{"formula": "La3SeS2", "sg": "P-3m1, #164", "case": "on the lattice of Y3SeS2", "xc": "DFT (PBEsol)", "resistivity times mean free path, ρλ (along c) [10⁻¹⁶ Ω m²]": 11.95}
{"formula": "famatinite Cu3SbS4", "sg": "I-42m, #121", "case": "-2% uniaxial strain along [100]", "measured": "unstrained Cu3SbS4 (famatinite, I-42m): a = 5.385, c = 10.754 Å (300 K), density 4.66 g/cm³", "xc": "DFT (r2SCAN)", "lattice constant c [Å]": 10.83, "density [g/cm³]": 4.744, "mean distance to the nearest neighbour [Å]": 2.303, "shortest distance from Cu to its first shell of neighbours [Å]": 2.283, "longest distance from Cu to its first shell of neighbours [Å]": 2.293, "mean transverse strain [%]": 0.785}
{"formula": "ZnAg2SiS4", "sg": "I-4, #82", "case": "+1.6% uniaxial strain along [110], other dimensions held", "xc": "hybrid DFT (HSE06)", "lowest optical phonon at the zone centre (negative if imaginary) [cm⁻¹]": 37.12}
{"formula": "Ga2IClBr4", "sg": "P1", "xc": "r2SCAN+D3(BJ)", "hole mass (harmonic mean over directions) [m_e]": 1.184}
{"formula": "zinc monoselenide", "case": "+1.5% uniaxial strain along [110]", "xc": "PET-OMat-S+D3(BJ) (machine-learned potential)", "energy relative to the unstrained cell [meV/atom]": 1.160, "uniaxial stress, positive in tension [GPa]": 1.097}
{"formula": "W6VTi", "sg": "P4/mmm, #123", "xc": "DFT (PBEsol)", "remark": "without LO-TO splitting", "highest zone-center phonon [cm-1]": 314}
{"formula": "ZnNaKTe2", "sg": "I-4m2, #119", "xc": "PET-OMat-S (machine-learned potential)", "remark": "without LO-TO splitting", "highest zone-center phonon [cm-1]": 226}
{"formula": "VMoSi2Ge2", "sg": "Cm", "xc": "DFT (r2SCAN)", "density [g/cm³]": 6.956, "mean distance to the nearest neighbour [Å]": 2.601, "lattice constant a [Å]": 8.615, "lattice constant b [Å]": 3.231, "lattice constant c [Å]": 6.442, "β of the conventional cell [°]": 111.9}
{"formula": "VSrAsO6", "sg": "P312, #149", "xc": "hybrid DFT (HSE06)", "remark": "without LO-TO splitting", "highest zone-center phonon [cm-1]": 760}
{"formula": "ruthenium monoaluminide", "sg": "R-3m, #166", "measured": "RuAl (Pm-3m): bulk modulus 208 GPa", "xc": "PET-OMAD-S (machine-learned potential)", "bulk modulus [GPa]": 205}
{"formula": "PtNbHf2", "sg": "Fm-3m, #225", "xc": "r2SCAN+D3(BJ)", "formation energy [eV/atom]": -0.52}
{"formula": "Zn3HgS3Te", "sg": "R3m, #160", "case": "-0.8% uniaxial strain along [1-100]", "xc": "DFT (r2SCAN)", "remark": "doubtful: the cells may differ in a second way, such as a distortion that only some of them made, so their differences needn't come from the stated change; without LO-TO splitting", "highest zone-center phonon [cm-1]": 327}
{"formula": "PtAgNaF6", "sg": "P312, #149", "xc": "TASK", "theoretical smallest direct gap [eV]": 2.561}
{"formula": "CuInW2O8", "sg": "C2/c", "measured": "volume 11.68 Å³/atom (diffraction)", "xc": "DFT (PBEsol)", "volume [Å³/atom]": 11.5}
{"formula": "ScZrTi2Bi2", "sg": "I4mm", "xc": "DFT (PBEsol)", "lowest optical phonon at the zone centre (negative if imaginary) [cm⁻¹]": 71.66}
{"formula": "TiSc", "sg": "Pmma, #51", "xc": "optB88-vdW", "remark": "doubtful: it includes the strain energy of another functional's geometry", "energy of mixing from Ti and Sc in the P63/mmc structure [meV/atom]": 64.34}